AuGaGe$_2$Sr (space group I4mm) by r²SCAN -> calculated density 7.70 g/cc, cohesive energy E$_c$ 3.64 eV atom⁻¹, Fermi-level density of states 0.31 per eV per atom
ordered YCuTe$_{0.5}$Se$_{1.5}$ (space group Cm) by HSE06 -> theoretical minimum direct energy gap 1.82 eV, calculated density 5.67 g/cc
F$_6$FeOSb (space group Cc) by PBE+U -> magnetic moment per atom 0.00 Bohr magnetons per atom
Au$_4$Ge$_4$Y$_3$ (space group Immm) by r²SCAN -> E$_{form}$ -0.72 eV atom⁻¹
gittinsite (CaO$_7$Si$_2$Zr) by HSE06 -> E$_{form}$ -3.22 eV atom⁻¹
F$_6$Mn$_2$V (space group P4$_2$/mnm) by PBE -> theoretical minimum direct energy gap 0.72 eV
CsO$_2$Tl (space group C2/c) by HSE06+D3 -> magnetic moment per atom 0.00 Bohr magnetons per atom
Ag$_2$Li$_{10}$O$_7$ (space group I-4m2) by r²SCAN -> maximum atomic magnetic moment μ$_{max}$ 0.32 μ_B, energy by which FM order is favored over the best competing order -24 meV per magnetic atom
AlTaO4 (space group Pnc2) by r²SCAN -> volume per atom 10.1 Å³ per atom; vs lab value: AlTaO4 (C2/m): volume = 11.73 Å³/atom (diffraction)
AsKSSe (space group Cc) by rev-vdW-DF2 -> E$_{form}$ -0.66 eV atom⁻¹
IrLa$_2$NaO$_6$ (space group P2$_1$/c) by r2SCAN+rVV10 -> E$_{form}$ -2.56 eV atom⁻¹
ClSb$_2$Se (space group R-3m) by r2SCAN+rVV10 -> theoretical energy gap 0.00 eV
Au$_2$Be$_2$CuIr (space group P4/mmm) by r²SCAN -> volume per atom 12.8 Å³ per atom
BaO$_6$Sr$_2$W (space group I-4) by r²SCAN -> magnetic moment per atom 0.00 Bohr magnetons per atom
elpasolite F$_6$NaRb$_2$Y by r²SCAN -> calculated density 3.83 g/cc, formation energy with respect to competing phases 3 meV per atom, cohesive energy E$_c$ 4.78 eV atom⁻¹
Tl2HfI6 (space group P-3) by r2SCAN+rVV10 -> calculated density 6.19 g/cc, formation energy with respect to competing phases 29 meV per atom, cohesive energy E$_c$ 3.14 eV atom⁻¹
GaRhZr (space group P-62m) by PBE -> calculated density 8.51 g/cc, formation energy with respect to competing phases -33 meV per atom, cohesive energy E$_c$ 5.68 eV atom⁻¹, Fermi-level density of states 0.71 per eV per atom
CoF$_6$Fe (space group P2/c) by r2SCAN+U -> calculated density 3.84 g/cc, formation energy with respect to competing phases 2 meV per atom
Ir$_3$LiSr$_2$ (space group R-3m) by r²SCAN -> E$_{form}$ -0.29 eV atom⁻¹
Nb$_2$O$_5$ (niobium pentoxide) (space group Cmm2) by HSE06 -> theoretical minimum direct energy gap 4.34 eV; vs lab value: Nb2O5 (orthorhombic, Pbam): band gap = 3.5 eV
La$_2$Sn$_3$Sr$_3$ (space group Cmcm) by r²SCAN -> E$_{form}$ -0.79 eV atom⁻¹
Fe$_6$Li$_4$O$_{11}$ (space group C2) by HSE06 -> theoretical energy gap 4.28 eV
Ca$_3$Fe$_2$O$_{12}$Si$_3$ garnet by r2SCAN+U -> volume per atom 11.0 Å³ per atom; vs lab value: volume = 10.95 Å³/atom (200 K, diffraction)
La(OH)$_3$·H$_2$O (space group Cm) by r2SCAN+rVV10 -> volume per atom 9.6 Å³ per atom
CoAl2 (space group I4/mmm) by r²SCAN -> E$_{form}$ -0.39 eV atom⁻¹
cotunnite-type zirconia by HSE06 -> magnetic moment per atom 0.00 Bohr magnetons per atom
LaRhH6 (space group R-3m) by HSE06 -> theoretical energy gap 2.68 eV
Ti4NbAlTe2 (space group C2/m) by r²SCAN -> volume per atom 17.8 Å³ per atom
F$_{15}$Sc$_2$V$_3$ (space group Pmm2) by r2SCAN+U -> theoretical energy gap 1.71 eV
Br$_2$FLa (space group P6$_3$/mmc) by r2SCAN+rVV10 -> theoretical energy gap 4.09 eV
As$_2$Au$_3$Rb$_3$ (space group R-3m) by r2SCAN+rVV10 -> bulk modulus B 26 GPa
Rb4ZnO3 (space group P-1) by PBE -> magnetic moment per atom 0.00 Bohr magnetons per atom